Calculated properties

With PBE, we obtain for Ca2SSe [P-6m2] a calculated smallest direct gap of 2.801 eV.

With SevenNet-0 (machine-learned potential), we obtain for ThSbSe [P4/nmm] a bulk modulus of 72 GPa.

With PET-OMat-S (machine-learned potential), we obtain for a sheet of GeSb2Se4 a lowest optical phonon at the zone centre (negative if imaginary) of 23.81 cm⁻¹.

With LDA, we obtain for bcc molybdenum a volume of 15.0 Å³/atom. As measured, it has a volume of 15.57 Å³/atom (diffraction).

Calculations on BaPbZr2O6 [P4/mmm] with WC yield a volume of 14.5 Å³/atom.

With PBE, we obtain for columbium carbide (NbC) [P63/mmc] (at 10 GPa) a volume of 11.5 Å³/atom. In experiments on NbC (Fm-3m) at ambient pressure, the volume is 11.16 Å³/atom (diffraction).

With SevenNet-0 (machine-learned potential), we obtain for Co3NiCu [R3m] a shear modulus (Hill average) of 54.20 GPa, a Young's modulus (Hill average) of 150.2 GPa, an elastic constant C11 of 346.2 GPa, an elastic constant C12 of 200.1 GPa, an elastic constant C13 of 148.4 GPa and an elastic constant C33 of 296.1 GPa.

Calculations on TiW2Ta2 [Cm] (uniaxial strain ε = -2.4% along [001]) with PET-OMat-S (machine-learned potential) yield an energy relative to the unstrained cell of 4.501 meV/atom and a uniaxial stress, positive in tension of -3.669 GPa.

Calculations on barium cadmium tantalate (Ba3CdTa2O9) [P-3m1] ((0001) biaxial strain, ε∥ = +1.5%, ε⊥ = 0) with PBE yield a mean electron mass of 0.98 m_e.

With PBEsol, we obtain for MoCo2B4 [Immm] ((010) biaxial strain, ε∥ = +3%, ε⊥ = 0) (remark: doubtful) an energy relative to the unstrained cell of 32.37 meV/atom.

With r2SCAN, we obtain for VMnAl2B2 [Amm2] (+2% biaxial strain in the (001) plane) a net moment of 0.24 μB/atom.

With MACE-MPA-0 (machine-learned potential), we obtain for Cs2ScTlCl6 [Fm-3m] (-0.8% biaxial strain in the (001) plane) an energy relative to the unstrained cell of 0.695 meV/atom and a mean in-plane stress, positive in tension of -0.402 GPa.